DFT results

crystal & space group & method & result & measured \\
\hline
P2-NaCoO$_2$ & - & r2SCAN+U & gap slope with pressure 9.1 meV/GPa; calculated gap slope with log volume -1.41 eV; calculated least direct gap slope with log volume -1.12 eV; hydrostatic bulk modulus 156 GPa & - \\
C$_{20}$H$_{28}$CuN$_{10}$O$_8$ & P$\bar{1}$, triclinic & r2SCAN+rVV10 & gap slope with pressure -6.7 meV/GPa; calculated gap slope with log volume 0.11 eV; calculated least direct gap slope with log volume -2.07 eV; hydrostatic bulk modulus 16.4 GPa & - \\
C$_{18}$H$_{12}$N$_6$NiS$_4$ & P$\bar{1}$, triclinic & r2SCAN+rVV10 & gap slope with pressure 45.7 meV/GPa; calculated gap slope with log volume -0.69 eV; calculated least direct gap slope with log volume -0.83 eV; hydrostatic bulk modulus 15.2 GPa & - \\
AsSe$_2$ & C2, monoclinic & r2SCAN+rVV10 & gap slope with pressure -69.7 meV/GPa; calculated gap slope with log volume 0.99 eV; calculated least direct gap slope with log volume 3.48 eV; hydrostatic bulk modulus 14.2 GPa & - \\
VSe2 & Fmm2 & r2SCAN+rVV10 & gap slope with pressure -43.9 meV/GPa; calculated gap slope with log volume 1.38 eV; calculated least direct gap slope with log volume -0.58 eV; log moment slope with log volume 0.42; hydrostatic bulk modulus 31.5 GPa & VSe2 (1T trigonal, P-3m1): bulk modulus 46.5 GPa (300 K, high-pressure powder x-ray diffraction) \\
Cs$_2$Sb$_4$O$_{11}$ & C2/m, monoclinic & r2SCAN meta-GGA & gap slope with pressure 88.3 meV/GPa; calculated gap slope with log volume -7.64 eV; calculated least direct gap slope with log volume -7.76 eV; hydrostatic bulk modulus 86.5 GPa & - \\
ScMnAsO & P4/nmm, tetragonal & r2SCAN meta-GGA & gap slope with pressure 0.8 meV/GPa; calculated gap slope with log volume -0.07 eV; calculated least direct gap slope with log volume 0.18 eV; log moment slope with log volume 0.50; hydrostatic bulk modulus 83.7 GPa & - \\
Ca$_3$Y$_3$N$_5$ & P$\bar{1}$, triclinic & r2SCAN meta-GGA & gap slope with pressure -18.3 meV/GPa; calculated gap slope with log volume 1.68 eV; calculated least direct gap slope with log volume 1.68 eV; hydrostatic bulk modulus 91.5 GPa & - \\
NiGeTeO$_6$ & P$\bar{3}$1c, trigonal & r2SCAN+U & gap slope with pressure 26.5 meV/GPa; calculated gap slope with log volume -3.98 eV; log moment slope with log volume -0.02; hydrostatic bulk modulus 150 GPa & - \\
C$_6$H$_{18}$O$_8$P$_2$Zn & C2/c, monoclinic & r2SCAN+rVV10 & gap slope with pressure 146 meV/GPa; calculated gap slope with log volume -1.67 eV; calculated least direct gap slope with log volume -1.50 eV; hydrostatic bulk modulus 11.4 GPa & - \\
K2TiO3 & Cmcm & r2SCAN meta-GGA & gap slope with pressure -3.1 meV/GPa; calculated gap slope with log volume 0.19 eV; calculated least direct gap slope with log volume 0.19 eV; hydrostatic bulk modulus 60.4 GPa & - \\
LaAl$_3$O$_6$ & C2/c, monoclinic & r2SCAN meta-GGA & gap slope with pressure 27.5 meV/GPa; calculated gap slope with log volume -2.72 eV; calculated least direct gap slope with log volume -4.09 eV; hydrostatic bulk modulus 98.8 GPa & - \\
ZrHTeI & R3m, rhombohedral & r2SCAN+rVV10 & gap slope with pressure -46.2 meV/GPa; calculated gap slope with log volume 1.41 eV; calculated least direct gap slope with log volume -0.23 eV; hydrostatic bulk modulus 30.5 GPa & - \\
C$_8$H$_6$Br$_4$ & P$\bar{1}$, triclinic & r2SCAN+rVV10 & gap slope with pressure -152 meV/GPa; calculated gap slope with log volume 1.74 eV; calculated least direct gap slope with log volume 1.70 eV; hydrostatic bulk modulus 11.5 GPa & - \\
Bi$_3$NbO$_7$ & P$\bar{1}$, triclinic & r2SCAN meta-GGA & gap slope with pressure -14.1 meV/GPa; calculated gap slope with log volume 1.11 eV; hydrostatic bulk modulus 78.8 GPa & - \\
C$_8$H$_6$CdCl$_2$N$_4$ & Cmcm, orthorhombic & r2SCAN+rVV10 & gap slope with pressure -79.8 meV/GPa; calculated gap slope with log volume 1.82 eV; calculated least direct gap slope with log volume 1.82 eV; hydrostatic bulk modulus 22.8 GPa & - \\
Mg$_2$InNbN$_4$ & Pmn2$_1$, orthorhombic & r2SCAN meta-GGA & gap slope with pressure 37.4 meV/GPa; calculated gap slope with log volume -5.03 eV; calculated least direct gap slope with log volume -5.29 eV; hydrostatic bulk modulus 135 GPa & - \\
BeCdSi$_2$P$_4$ & I$\bar{4}$, tetragonal & r2SCAN meta-GGA & gap slope with pressure -20.5 meV/GPa; calculated gap slope with log volume 1.85 eV; calculated least direct gap slope with log volume 1.60 eV; hydrostatic bulk modulus 90.1 GPa & - \\
Mn$_2$WO$_5$ & C2/c, monoclinic & r2SCAN+U & gap slope with pressure -33.4 meV/GPa; calculated gap slope with log volume 4.91 eV; calculated least direct gap slope with log volume 4.91 eV; log moment slope with log volume 0.12; hydrostatic bulk modulus 147 GPa & - \\
C$_{10}$H$_{28}$Cl$_2$N$_2$O$_2$S$_2$ & P$\bar{1}$, triclinic & r2SCAN+rVV10 & gap slope with pressure -5.9 meV/GPa; calculated gap slope with log volume 0.08 eV; calculated least direct gap slope with log volume 0.07 eV; hydrostatic bulk modulus 13.8 GPa & - \\
Ba$_2$SiS$_4$ & Ama2, orthorhombic & r2SCAN+rVV10 & gap slope with pressure -7.0 meV/GPa; calculated gap slope with log volume 0.26 eV; calculated least direct gap slope with log volume 1.34 eV; hydrostatic bulk modulus 36.4 GPa & - \\
C12H10CdN2O4 & I4122 & r2SCAN+rVV10 & gap slope with pressure 47.4 meV/GPa; calculated gap slope with log volume -0.77 eV; calculated least direct gap slope with log volume -0.67 eV; hydrostatic bulk modulus 16.3 GPa & - \\
Ba$_4$RhSbO$_8$ & Cmmm, orthorhombic & r2SCAN meta-GGA & gap slope with pressure 26.6 meV/GPa; calculated gap slope with log volume -2.99 eV; calculated least direct gap slope with log volume -1.95 eV; hydrostatic bulk modulus 112 GPa & - \\
AgBiMo2O8 & I-4 & r2SCAN meta-GGA & gap slope with pressure -30.3 meV/GPa; calculated gap slope with log volume 2.71 eV; calculated least direct gap slope with log volume 2.14 eV; hydrostatic bulk modulus 89.3 GPa & - \\